Calculated properties

* orthorhombic Y-Ta-Ru compound Y5TaRu6 [Immm]: r²SCAN mean Bader basin volume (Y) 14.1 Å³, mean Bader basin volume (Ta) 15.1 Å³, mean Bader basin volume (Ru) 23.3 Å³
* hcp iridium: r²SCAN bulk modulus 376 GPa; vs experiment: Ir (Fm-3m): bulk modulus 355 GPa